DFT results

At the GGA-PBEsol level, Ta$_2$O$_5$ in C2/m (at 9 GPa) shows a cell volume per atom of 12.9 Å³ per atom. As measured, Ta2O5 (Pmmm) at ambient pressure has a volume of 12.73 Å³/atom (diffraction).

At the r²SCAN level, ZrCoGe2Si2 in R3m (on the lattice of TiCoGe2Si2) shows a ρ$_{0λ}$ along c of 16.16 10⁻¹⁶ Ω m².

At the MS0 level, InWTaC in P$\bar{6}$m2 shows a cell volume per atom of 14.9 Å³ per atom.

At the HSE level, In$_2$LaNaCl$_6$ in R3 (remark: without LO-TO splitting) shows a top zone-centre optical mode of 251 1/cm.

According to LDA, CdRbP in P$\bar{6}$m2 has a hole effective mass (harmonic mean over directions) of 0.196 m₀.

According to r²SCAN, Ag$_3$AsO$_4$ in P$\bar{4}$3n has a lowest zone-centre optic mode frequency (negative when imaginary) of -27.87 1/cm.

According to r2SCAN0, ordered Mg$_{0.5}$Zn$_{0.5}$O in P$\bar{4}$m2 has a calculated band gap E$_g$ of 4.49 eV. As measured, Mg0.5Zn0.5O (alloy) has a band gap of 4.5 eV (film).

At the LDA level, Cd2Zn2S3Te in R3m shows a cell volume per atom of 23.2 Å³ per atom.

According to AM05, TaMo5 in P-3m1 has a cell volume per atom of 15.6 Å³ per atom.

According to r²SCAN, Cs2CaClI3 in Immm (remark: doubtful) has a hole effective mass (harmonic mean over directions) of 1.599 m₀.

At the rev-vdW-DF2 level, Ga$_5$RhZr$_3$ in P$\bar{6}$2m shows a cell volume per atom of 17.3 Å³ per atom.

According to r²SCAN, NiAs-type SnPt (+1.6% biaxial strain in the (11-20) plane, other dimensions held) has a lowest zone-centre optic mode frequency (negative when imaginary) of 66.32 1/cm.

According to r²SCAN, Hf$_2$SiO in P6$_3$/mmc (+1.5% biaxial strain in the (0001) plane) has a total energy per atom referenced to zero strain of 4.803 meV/atom and a half-trace of the in-plane stress tensor (compression negative) of 3.336 GPa.

At the GGA-PBEsol level, Ag$_2$CdI$_4$ in I$\bar{4}$2m (remark: without LO-TO splitting) shows a top zone-centre optical mode of 144 1/cm.

At the GGA-PBEsol level, Na2PbSnCl6 in R3 (-3% uniaxial strain along [0001]) shows a static dielectric constant ε$_0$ of 18.2.

According to HISS, TaV$_2$WC$_4$ in R3m has a DOS within ~0.2 eV of E$_F$ of 0.262 states/eV per atom.

At the GGA-PBEsol level, Ca$_4$As$_2$HI in R$\bar{3}$m shows a static dielectric constant ε$_0$ of 23.3.

At the GGA-PBEsol level, Ba$_2$LiNS in P4/mmm shows a lowest zone-centre optic mode frequency (negative when imaginary) of -43.64 1/cm, a reflectance at 589 nm of 21.36 %, an index of refraction at 589 nm of 2.653, an optical extinction coefficient at a wavelength of 589 nm of 0.388, an index of refraction at 193 nm of 1.974 and an optical extinction coefficient at a wavelength of 193 nm of 1.710.

According to MACE-MPA-0 (machine-learned potential), LaSbO4 in I41/a has a lowest zone-centre optic mode frequency (negative when imaginary) of 67.62 1/cm.

According to HSE, NbSi$_4$C$_2$Ge$_3$ in Imm2 has a DOS within ~0.2 eV of E$_F$ of 0.338 states/eV per atom.

According to r²SCAN, BiGa$_2$AsO$_8$ in Cmmm (on the lattice of Ga2BiSbO8) (remark: doubtful: differences from other cells or methods may come from unequal k-meshes, smearings or other settings; without LO-TO splitting) has a top zone-centre optical mode of 698 1/cm.

According to GGA-PBEsol, BaMgGeSe4 in P4/nbm has a conduction-band effective mass of 0.44 m₀.

According to r2SCAN-L, Y3Pt2Zn in P4/mmm has a formation energy from the elements of -0.96 eV atom⁻¹.

According to PET-OMat-S (machine-learned potential), Al$_4$AuAgCa$_6$ in I4/mmm (remark: without LO-TO splitting) has a top zone-centre optical mode of 219 1/cm.